First-principles data

rhombohedral O₂PrY [R3̄m, no. 166]; DFT (r2SCAN) (remark: doubtful: the cell isn't fully relaxed); atomic volume: 19.8 A^3/atom
orthorhombic FeMn₂Ni₄Pt₂ [Immm, no. 71]; DFT (r2SCAN) (remark: not the ground state; doubtful); atomic volume: 12.7 A^3/atom
monoclinic Ba₅S₂Se₄Sr [C2/m, no. 12]; DFT (PBEsol); atomic volume: 33.1 A^3/atom
tetragonal AlAs₄GaMgSn [I4̄, no. 82], under 2 GPa pressure; hybrid DFT (HSE06); atomic volume: 24.4 A^3/atom
orthorhombic Au₂NiZn [Pmmm, no. 47]; r2SCAN+rVV10; atomic volume: 14.5 A^3/atom
trigonal Hf₂SSe₅Sn [P3m1, no. 156], uniaxial [112̄0] strain of +1.6%; PET-OMAD-S+D3(BJ) (machine-learned potential); atomic volume: 22.9 A^3/atom
PtIn2 [Fm-3m], +0.75% uniaxial strain along [110]; r2SCAN+SOC; atomic volume: 21.9 A^3/atom; vs measured: unstrained PtIn2 (Fm-3m): volume 21.48 Å³/atom (diffraction)
orthorhombic La₃S₄Y [Cmmm, no. 65]; DFT (r2SCAN); atomic volume: 24.4 A^3/atom
tetragonal Cd₂S₄Si [I4̄2m, no. 121]; DFT (r2SCAN); atomic volume: 24.8 A^3/atom
Sr2Ta2O7 [Cmcm], at 20 GPa; SevenNet-0+D3(BJ) (machine-learned potential); atomic volume: 12.2 A^3/atom; vs measured: Sr2Ta2O7 (Cmc21) at ambient pressure: volume 13.84 Å³/atom (diffraction)
rhombohedral S₃Se₃Sn₂V [R3, no. 146], +1.2% equibiaxial strain in (0001); HSE06+D3(BJ); atomic volume: 21.9 A^3/atom
tetragonal Cr₂NiPdPt₄ [I4/mmm, no. 139]; DFT (r2SCAN); atomic volume: 14.2 A^3/atom
tetragonal InMg₃Zn₂ [P4/mmm, no. 123]; MACE-MPA-0 (machine-learned potential); atomic volume: 19.8 A^3/atom
trigonal CsF₆RbTe [P3, no. 143], +0.5% equibiaxial strain in (0001); DFT (LDA); atomic volume: 17.4 A^3/atom
Ge7Si3 [R3m]; MACE-MPA-0 (machine-learned potential); atomic volume: 22.4 A^3/atom
hexagonal AsCTi₂ [P6₃/mmc, no. 194]; DFT (LDA); atomic volume: 12.6 A^3/atom
cubic Hg₃MgTe₄ [P4̄3m, no. 215]; DFT (r2SCAN); atomic volume: 35.1 A^3/atom
TaRuSb [F-43m], +1.2% uniaxial strain along [001]; PET-OMAD-S (machine-learned potential); atomic volume: 19.2 A^3/atom
trigonal AlIn₂P₂Sb [P3̄m1, no. 164]; DFT (PBEsol); atomic volume: 21.1 A^3/atom
orthorhombic V₅Zn [Cmmm, no. 65]; DFT (PBEsol); atomic volume: 13.0 A^3/atom
LaScSbTe [R3m]; MACE-MPA-0 (machine-learned potential); atomic volume: 29.9 A^3/atom
rhombohedral SSe₇Sn₄ [R3m, no. 160]; mBEEF; atomic volume: 27.2 A^3/atom
orthorhombic CMo₃ [Immm, no. 71]; SevenNet-0 (machine-learned potential); atomic volume: 13.5 A^3/atom
SrOs2O6 [P-31m], +1.5% biaxial strain in the (0001) plane; DFT (LDA); atomic volume: 13.4 A^3/atom
rutile titanium dioxide [P4₂/mnm, no. 136]; rigid-ion Morse (force field); atomic volume: 10.5 A^3/atom; vs measured: volume 10.40 Å³/atom (diffraction)
tetragonal GaRu₂SiY [I4mm, no. 107]; MS2; atomic volume: 17.2 A^3/atom
monoclinic AgAuBaF₆ [C2, no. 5]; hybrid DFT (HSE06); atomic volume: 18.5 A^3/atom
stibnite antimony trisulfide; DFT (LDA); atomic volume: 23.0 A^3/atom; vs measured: volume 24.22 Å³/atom (128 K, diffraction)
triclinic Ge₂PbSi₈Sn [P1, no. 1]; DFT (r2SCAN); atomic volume: 22.9 A^3/atom
Nb5Ta [C2/m]; SOGGA; atomic volume: 17.4 A^3/atom
cubic tungsten trioxide, +1.2% equibiaxial strain in (111); DFT (r2SCAN); atomic volume: 13.8 A^3/atom; vs measured: unstrained WO3 (P21/c): volume 13.24 Å³/atom (diffraction)
trigonal GeSi₅Sn₂ [P3m1, no. 156], +0.8% equibiaxial strain in (0001); OFR2; atomic volume: 23.9 A^3/atom